Computed values

In experiments on unstrained TiFe2 (P63/mmc), the volume is 12.89 Å³/atom (diffraction). We ran LDA on C14 TiFe2 (-1.6% equibiaxial strain in (0001)) and found that its volume is 11.3 Å³ per atom. We ran PBE on InAlO3 (Pm-3m) and found that its volume is 10.2 Å³ per atom. When Cd4SSeTe2 (Pm) (+2.4% equibiaxial strain in (001)) is calculated with RPBE, the volume is 34.0 Å³ per atom. When BiSb3Se2Te4 (R3m) is calculated with LDA, the volume is 29.9 Å³ per atom. When SnGe2 (C2/m) (+1% biaxial strain in the (001) plane) is calculated with GFN1-xTB (tight binding), the volume is 26.9 Å³ per atom. When Zr3TiO8 (I-42m) is calculated with PBEsol, the volume is 10.9 Å³ per atom. We ran LDA on SnAsGe2 (Pmm2) and found that its volume is 20.6 Å³ per atom. In experiments on TiC (Fm-3m), the volume is 10.13 Å³/atom (diffraction). When TiC (P63/mmc) is calculated with PBEsol, the volume is 11.8 Å³ per atom. When Zn4Se2STe (Pm) (+0.75% equibiaxial strain in (010)) is calculated with PET-MAD-S 1.6 (machine-learned potential), the volume is 23.6 Å³ per atom. When TiCo3 (Pm-3m) is measured, the volume is 11.80 Å³/atom (diffraction). When L12 TiCo3 is calculated with PBEsol, the volume is 11.2 Å³ per atom. We ran r2SCAN on Li6MnCl8 (Fm-3m) and found that its volume is 18.2 Å³ per atom. We ran PBE on TaNb2VO10 (Pm) and found that its volume is 13.6 Å³ per atom. When Cu3VSe2S2 (Cmm2) (+1.2% equibiaxial strain in (010)) is calculated with r2SCAN, the volume is 20.9 Å³ per atom. When LiHP2O6 (R32) is calculated with PBE+D3, the volume is 6.9 Å³ per atom. When GeIn3SbS7 (P3m1) is calculated with rVV10, the volume is 23.2 Å³ per atom. When Li2TaSbO6 (R-3) is calculated with PBE, the volume is 10.8 Å³ per atom. When HfSnS3Se (P3m1) is calculated with rev-vdW-DF2, the volume is 23.2 Å³ per atom. We ran MACE-MPA-0 (machine-learned potential) on NbZrTiO6 (P3m1) and found that its volume is 10.6 Å³ per atom. When HfV3N4 (P4/mmm) is calculated with GFN1-xTB (tight binding), the volume is 8.7 Å³ per atom. When MnNi2Ge2 (Cmcm) (-3% biaxial strain in the (100) plane) is calculated with PBE (remark: doubtful), the volume is 13.4 Å³ per atom. When Zr3Ta3Ga4 (Amm2) is calculated with PET-OMat-S (machine-learned potential), the volume is 18.3 Å³ per atom. When MgZnO2 (P4/mmm) (+3% equibiaxial strain in (001)) is calculated with LAK, the volume is 10.1 Å³ per atom. We ran rev-vdW-DF2 on Ge2BiGaTe5 (P3m1) (-3% equibiaxial strain in (0001)) and found that its volume is 28.1 Å³ per atom. When unstrained NaH2As3O9 (P-1) is measured, the volume is 11.56 Å³/atom (diffraction). When NaH2As3O9 (P-1) (+1% equibiaxial strain in (001)) is calculated with SevenNet-l3i5+D3(BJ) (machine-learned potential), the volume is 11.9 Å³ per atom. When W6HgSiSe6 (P-6) is calculated with PBE, the volume is 21.2 Å³ per atom. We ran rev-vdW-DF2 on Ru3Ni (Pmmm) and found that its volume is 13.1 Å³ per atom. Measurements on Fe3Se4 (C2/m) find a volume of 17.70 Å³/atom (diffraction). We ran PBEsol on Fe3Se4 (C2/m) and found that its volume is 15.3 Å³ per atom. When SnSiGe2 (P3m1) is calculated with r2SCAN, the volume is 25.0 Å³ per atom. We ran MACE-MPA-0 (machine-learned potential) on Co3NiCu4 (C2) and found that its volume is 11.4 Å³ per atom. In the lab, YAu (Pm-3m) shows a volume of 22.54 Å³/atom (diffraction). We ran PET-MAD-S 1.6 (machine-learned potential) on B2 YAu (Pm-3m) and found that its volume is 23.3 Å³ per atom. As measured, Mg (P63/mmc) at ambient pressure has a volume of 23.79 Å³/atom (diffraction). When hcp Mg (P63/mmc) (pressurized to 8 GPa) is calculated with PBE, the volume is 19.6 Å³ per atom. We ran r2SCAN on Ni3Ga (Pm-3m) and found that its volume is 11.1 Å³ per atom.